compound  space group  case  functional  remark  calculated smallest direct gap [eV]  experiment
orthorhombic SnS  Pnma  -  GW (G₀W₀@PBE)  doubtful  1.211  smallest direct gap 1.23 eV (20 K, photoreflectance)
Cs₂LiLuCl₆  Fm3̄m  -  HSE06@PBE  -  6.879  -
CrFeO₃  R3c  -1% biaxial strain in the (0001) plane  DFT-PBE  -  0.571  unstrained CrFeO3 (alloy, R-3c): band gap 1.67 eV (diffuse reflectance at room temperature)
MgCd2ZnO4  Amm2  -  PW91  -  0.461  -
HfSnSi₂O₈  I4̄m2  -1.5% biaxial strain in the (001) plane, other dimensions held  DFT (r2SCAN)  -  3.933  -
WMoO₆  P2₁  -  DFT (r2SCAN)  -  1.802  -
InAlO₃  P6₃/mmc  -  GW (G₀W₀@PBE)  -  4.433  -
La₂Ti₂O₇  Cmc2₁  -1.5% biaxial strain in the (010) plane, other dimensions held  DFT-PBEsol  -  2.884  unstrained La2Ti2O7 (monoclinic perovskite, P21): band gap 3.8 eV
hexagonal diamond Si  P63/mmc  -  DFT-PBE  -  0.980  Si (phase not stated): smallest direct gap 3.4 eV (4.2 K, at the Γ point)
M'-YTaO4  P2/c  +2% biaxial strain in the (010) plane, other dimensions held  HSE06@PBE  -  6.245  unstrained YTaO4 (C2/c): band gap 5.0 eV (transmittance)
beta-quartz SiO₂  -  -  HSE06@PBE  -  7.728  SiO2 (P42/mnm): optical gap 8.75 eV (single crystal, 290 K, optical absorption threshold)
K₃Cd₂Cl₇  I4/mmm  -  DFT (LDA)  -  2.558  -
In₆WO₁₂  R3̄  -  DFT-PBE  -  2.161  -
Ge₂SbScS₅  P3m1  -  PBE0  -  1.688  -
WMoSe₂Te₂  P3m1  +2% biaxial strain in the (0001) plane  DFT (LDA)  -  0.957  -
germanane (GeH)  P3̄m1  -  HSE06@PBE  -  1.673  -
AlB₃N₄  Pmm2  at 2 GPa  PBE+D3(BJ)  -  2.648  -
K₂AlBZrO₆  R3m  -  GW (G₀W₀@PBE)  -  5.261  -
SnGeSeTe  -  sheet  HSE06@PBE  -  1.107  -
Mg₂CdZnS₄  I4̄2m  +2.4% biaxial strain in the (001) plane, other dimensions held  DFT-PBE  -  2.086  -
MoSSe  P6̄m2  -  DFT (LDA)  -  0.912  -
Bi₄AsO₄I  C2/m  -  r2SCANh  -  1.077  -
willemite-II Si3N4  I-43d  -  DFT-PBEsol  -  4.138  Si3N4 (cubic spinel, Fd-3m): band gap 4.8 eV (powder, soft X-ray absorption and emission spectroscopy)
SiGe  P3m1  -  hybrid DFT (HSE06)  -  1.250  -